Sb<sub>2</sub>S<sub>2</sub>Se (R-3m) by optPBE-vdW => computed energy band gap 0.53 eV; vs measured: Sb2S2Se (alloy, Pnma): band gap = 1.42 eV (film, optical transmission)
Al2Ga2SbAs3 (Pmm2) by DSH => computed energy band gap 1.33 eV